First-principles data

Al3NAs2 (space group P3m1) was studied in PBE, where its ΔH_f equals -0.38 eV/atom.
Within PBEsol, rhombohedral CdPbSeTe (space group R3m) (-1.5% uniaxial strain along [11-20]) is found to have a cell volume per atom of 27.5 Å^3/atom.
Within SevenNet-0+D3(BJ) (machine-learned potential), trigonal ordered Cd0.5Hg0.5S0.5Te0.5 (space group P3m1) (+1% uniaxial strain along [0001]) is found to have a cell volume per atom of 30.3 Å^3/atom.
BiSbSe3 (space group C2/m) was studied in HSE06, where its calculated lowest direct bandgap equals 0.985 eV.
tetragonal VHfO4 (space group P-4m2) was studied in PET-OMat-S (machine-learned potential), where its lowest zone-centre optic mode frequency (negative when imaginary) equals -71.73 cm⁻¹.
tetragonal InTlSSe (space group P4/mmm) was studied in PBE, where its lattice parameter along the a axis equals 4.179 Å, its cell length c equals 5.851 Å, its theoretical density equals 6.990 g/cm³, its mean distance to the closest neighbouring atom equals 2.925 Å, its minimum first-shell coordination distance d_min of Se equals 2.925 Å and its longest Se–neighbour distance in the first coordination sphere equals 2.955 Å.
Within PBEsol, Ni3Sn2Bi2 (space group Cm) (-3% biaxial strain in the (010) plane, other dimensions held) (remark: doubtful: the k-mesh, or the interpolation on it, may be too coarse) is found to have a DOS near E_F (about ±0.2 eV) of 0.397 states/eV per atom.
Within revTPSS, tetragonal ordered In0.5Ga0.25Al0.25P (space group I-4) (+2% biaxial strain in the (100) plane) is found to have a hole effective mass m_h* harmonically averaged over directions of 0.223 m_0, an E_strained − E_unstrained of 5.607 meV per atom and an average in-plane normal stress (+ tensile, − compressive) of 1.975 GPa.
Within r2SCAN+D3(BJ), hexagonal SbB5N6 (space group P-6m2) is found to have a theoretical density of 3.311 g/cm³, a mean distance to the closest neighbouring atom of 1.646 Å, a lattice parameter along the a axis of 2.850 Å, a cell length c of 18.53 Å and an average Sb-site bond length (3 nearest neighbors) of 1.645 Å.
Within PBEsol, ScInAl2N4 (space group P3m1) (-3% biaxial strain in the (10-10) plane) is found to have a cell length c of 10.31 Å, a theoretical density of 4.599 g/cm³, a mean distance to the closest neighbouring atom of 1.940 Å, a minimum first-shell coordination distance d_min of In of 2.067 Å, a longest In–neighbour distance in the first coordination sphere of 2.177 Å and a lattice strain Δd/d_0 of the (10-10) planes of 2.739 %.
zincblende mercury selenide was studied in LDA, where its cell volume per atom equals 27.9 Å^3/atom. Experiment gives HgSe (F-43m) a volume of 27.98 Å³/atom (diffraction).
orthorhombic SnPb4SeTe4 (space group Imm2) (+1.2% uniaxial strain along [001]) was studied in PBE, where its longest Sn–neighbour distance in the first coordination sphere equals 3.236 Å and its strain averaged over the two transverse directions equals -0.258 %.